Q: What does PBEsol+D3(BJ) give for 4H-SiC (space group P63mc) (-0.8% biaxial strain in the (0001) plane)?
A: The calculated minimum direct energy gap is 3.213 eV.
Experiment gives unstrained SiC (3C, F-43m) a smallest direct gap of 6.0 eV (298 K).

Q: What does GW (G0W0@PBE) give for SSe5 (space group P1) (+1% axial strain in the [001] direction)?
A: The calculated minimum direct energy gap is 1.990 eV.

Task: estimate the GFN1-xTB (tight binding) result for cubic boron monophosphide (-1% axial strain in the [110] direction).
Answer: calculated minimum direct energy gap 3.061 eV
As measured, BP (F-43m) has a smallest direct gap of 4.25 eV (film, photo- and electroreflectance).

Q: What does PBE0@PBE give for Al2GaInO6 (space group Cm) (-1.5% (010) biaxial strain)?
A: The calculated minimum direct energy gap is 5.440 eV.

Task: estimate the DFT-HSE06 result for B4PSb3 (space group Amm2).
Answer: calculated minimum direct energy gap 1.159 eV

Q: What does HSE06@PBE give for Cd4HgSe5 (space group Cm)?
A: The calculated minimum direct energy gap is 1.020 eV.

Task: estimate the GW (G0W0@PBE) result for Mo2SSeTe2 (space group P3m1).
Answer: calculated minimum direct energy gap 1.332 eV

Task: estimate the DFT-PBEsol result for Ga5N6Sc (space group Cm).
Answer: calculated minimum direct energy gap 1.935 eV

Task: estimate the DFT-PBEsol result for KBe2BO3F2 (space group R-3c).
Answer: calculated minimum direct energy gap 6.216 eV
In experiments on KBe2BO3F2 (R32), the optical gap is 9.7 eV (7 K, lowest).

Task: estimate the DFT-PBE result for O2PbSTi (space group P4/mmm).
Answer: calculated minimum direct energy gap 0.299 eV

Q: What does DFT-PBEsol give for ordered ZnS0.4Te0.6 (space group R3m)?
A: The calculated minimum direct energy gap is 0.298 eV.

Task: estimate the DFT-PBE result for caesium platinide (Cs2Pt) (space group P6_3/mmc).
Answer: calculated minimum direct energy gap 1.883 eV